Calculated properties

| crystal | symmetry | system | functional | remark | mean atomic volume [Å3/atom] | experiment |
|---|---|---|---|---|---|---|
| Au2LiRb | P4/mmm | at 4 GPa | DFT-PBEsol | - | 19.6 | - |
| arsenolite (As2O3) | Fd-3m | - | DFT (LDA) | - | 14.8 | volume 16.97 Å³/atom (295 K, diffraction) |
| LuInGa2O6 | P-3m1 | -1% biaxial strain in the (0001) plane | DFT-PBEsol | - | 11.5 | - |
| AuInO | P4/mmm | - | DFT (r2SCAN) | doubtful: it relaxed to a cell whose proportions differ from the given one's by over 8% | 17.7 | - |
| MnCdSSe | R3m | - | PET-OMat-S (machine-learned potential) | - | 20.6 | - |
| InTe | Fm-3m | at 1 GPa | PET-OMat-S (machine-learned potential) | - | 30.5 | InTe (Fm-3m) at ambient pressure: volume 29.22 Å³/atom (diffraction) |
| bcc Ni | - | - | SCAN | - | 10.5 | Ni (Fm-3m): volume 10.94 Å³/atom (293 K, diffraction) |
| Ni2PdPtSi4 | Pm | ε_biax = -2.4% in the (010) plane | DFT-PBE | - | 13.6 | - |